Simulation summary

When orthorhombic VNbSiGe (space group Pmm2) is calculated with HSE03 (remark: without LO-TO splitting), the highest Γ-point phonon frequency is 365 cm^-1.
We ran HSE06 on Ir2InGa (space group P4/mmm) (remark: without LO-TO splitting) and found that its highest Γ-point phonon frequency is 235 cm^-1.
We ran PBEsol on trigonal GeTe<sub>2</sub> (space group P-3m1) (remark: without LO-TO splitting) and found that its highest Γ-point phonon frequency is 162 cm^-1.
When stibnite Sb<sub>2</sub>S<sub>3</sub> (space group Pnma) (+1% uniaxial strain parallel to [001]) is calculated with r²SCAN+D3(BJ) (remark: without LO-TO splitting), the highest Γ-point phonon frequency is 346 cm^-1.
We ran PBEsol on monoclinic TiSi<sub>3</sub>Ge<sub>4</sub> (space group Pm) (remark: without LO-TO splitting) and found that its highest Γ-point phonon frequency is 448 cm^-1.
We ran PBEsol on orthorhombic TaCoSi (space group Cmcm) (remark: without LO-TO splitting) and found that its highest Γ-point phonon frequency is 484 cm^-1.
We ran PBEsol on tetragonal MgHgSn<sub>2</sub>As<sub>4</sub> (space group I-4) (remark: without LO-TO splitting) and found that its highest Γ-point phonon frequency is 284 cm^-1.
When trigonal Hg<sub>3</sub>Zn<sub>3</sub>S<sub>5</sub>Se (space group P3m1) is calculated with Stillinger-Weber (force field) (remark: without LO-TO splitting), the highest Γ-point phonon frequency is 447 cm^-1.
When Ca2MgRh2 (space group Immm) is calculated with SevenNet-0 (machine-learned potential) (remark: doubtful: it relaxed to a cell whose proportions differ from the given one's by over 8%; without LO-TO splitting), the highest Γ-point phonon frequency is 299 cm^-1.
We ran r2SCAN on monoclinic RbKZnSn (space group P2<sub>1</sub>/m) (ε<sub>biax</sub> = +2.4% in the (001) plane) (remark: without LO-TO splitting) and found that its highest Γ-point phonon frequency is 236 cm^-1.
When orthorhombic BaYCuSe<sub>3</sub> (space group Cmcm) is calculated with HSE06 (remark: without LO-TO splitting), the highest Γ-point phonon frequency is 204 cm^-1.
We ran PBEsol on Hf2Ti3NbN6 (space group P-3m1) (remark: without LO-TO splitting) and found that its highest Γ-point phonon frequency is 570 cm^-1.
When monoclinic ZrSe<sub>2</sub>Br<sub>2</sub> (space group C2/m) (ε<sub>biax</sub> = -3.6% in the (001) plane) is calculated with rVV10 (remark: without LO-TO splitting), the highest Γ-point phonon frequency is 301 cm^-1.
When tetragonal Nb<sub>5</sub>Mo<sub>3</sub> (space group P4/mmm) (ε<sub>biax</sub> = -1% in the (100) plane) is calculated with SevenNet-l3i5 (machine-learned potential) (remark: without LO-TO splitting), the highest Γ-point phonon frequency is 195 cm^-1.
We ran PBEsol on Ni5Ag (space group P4/mmm) (remark: without LO-TO splitting) and found that its highest Γ-point phonon frequency is 288 cm^-1.
When L12 TiCo3 (space group Pm-3m) (+1.5% biaxial strain in the (001) plane) is calculated with MACE-MPA-0 (machine-learned potential) (remark: without LO-TO splitting), the highest Γ-point phonon frequency is 280 cm^-1.
We ran PBEsol on rhombohedral Zn<sub>3</sub>In<sub>2</sub>O<sub>6</sub> (space group R3m) (ε<sub>biax</sub> = +3% in the (0001) plane) (remark: without LO-TO splitting) and found that its highest Γ-point phonon frequency is 611 cm^-1.
When rhombohedral Sc<sub>4</sub>Ga<sub>3</sub>N<sub>7</sub> (space group R3m) is calculated with PBEsol (remark: without LO-TO splitting), the highest Γ-point phonon frequency is 671 cm^-1.
We ran r2SCAN on rhombohedral KNbO<sub>3</sub> (space group R3m) (ε<sub>biax</sub> = +1.6% in the (11-20) plane) (remark: without LO-TO splitting) and found that its highest Γ-point phonon frequency is 609 cm^-1. Experiment gives unstrained KNbO3 (R3m) a highest zone-centre phonon of 600 cm⁻¹ (A1(TO) frequency).
We ran PBEsol on trigonal Co<sub>2</sub>AlSi<sub>2</sub> (space group P-3m1) (remark: without LO-TO splitting) and found that its highest Γ-point phonon frequency is 438 cm^-1.
When tetragonal Fr<sub>2</sub>PbCl<sub>4</sub> (space group I4/mmm) is calculated with BLYP+SOC (remark: without LO-TO splitting), the highest Γ-point phonon frequency is 170 cm^-1.
When tetragonal InPd<sub>5</sub>As (space group P4/mmm) is calculated with PBEsol (remark: without LO-TO splitting), the highest Γ-point phonon frequency is 244 cm^-1.
We ran HSE06+D3 on monoclinic AgNCO (space group P2<sub>1</sub>/m) (-4.5% uniaxial deformation along [100], cell otherwise fixed) (remark: without LO-TO splitting) and found that its highest Γ-point phonon frequency is 2313 cm^-1. In experiments on unstrained AgNCO (P21/m), the highest zone-centre phonon is 2152 cm⁻¹ (powder, FT-IR absorption).
We ran PBEsol on orthorhombic K<sub>2</sub>Li<sub>2</sub>HfTe<sub>4</sub> (space group C222) (remark: without LO-TO splitting) and found that its highest Γ-point phonon frequency is 375 cm^-1.
When cubic VRh<sub>3</sub> (space group Pm-3m) (-0.75% uniaxial strain parallel to [111]) is calculated with HSE06 (remark: without LO-TO splitting), the highest Γ-point phonon frequency is 253 cm^-1.
We ran SevenNet-l3i5 (machine-learned potential) on monoclinic Cd<sub>4</sub>Mg<sub>2</sub>Se<sub>3</sub>STe<sub>2</sub> (space group C2) (remark: without LO-TO splitting) and found that its highest Γ-point phonon frequency is 293 cm^-1.
When tetragonal ZnSc<sub>2</sub>SnN<sub>4</sub> (space group I-4) (fixed ZnAl<sub>2</sub>SnN<sub>4</sub> cell) is calculated with r2SCAN (remark: without LO-TO splitting), the highest Γ-point phonon frequency is 766 cm^-1.
We ran r2SCAN on monoclinic Cu<sub>2</sub>InGaSe<sub>2</sub>Te<sub>2</sub> (space group C2) (ε<sub>biax</sub> = -3% in the (001) plane) (remark: without LO-TO splitting) and found that its highest Γ-point phonon frequency is 231 cm^-1.
When tetragonal Cu<sub>2</sub>Co<sub>2</sub>PtNi (space group P4/mmm) (ε<sub>biax</sub> = -1% in the (001) plane) is calculated with r2SCAN (remark: without LO-TO splitting), the highest Γ-point phonon frequency is 274 cm^-1.
We ran PBEsol on hexagonal Mo<sub>4</sub>ZnGeC<sub>2</sub> (space group P-6m2) (remark: without LO-TO splitting) and found that its highest Γ-point phonon frequency is 616 cm^-1.
We ran r2SCAN on HfZr2Rh6Ga3 (space group Immm) (at 7.5 GPa) (remark: without LO-TO splitting) and found that its highest Γ-point phonon frequency is 240 cm^-1.
We ran r2SCAN on trigonal Fe<sub>3</sub>PtNi<sub>2</sub> (space group P3m1) (remark: without LO-TO splitting) and found that its highest Γ-point phonon frequency is 306 cm^-1.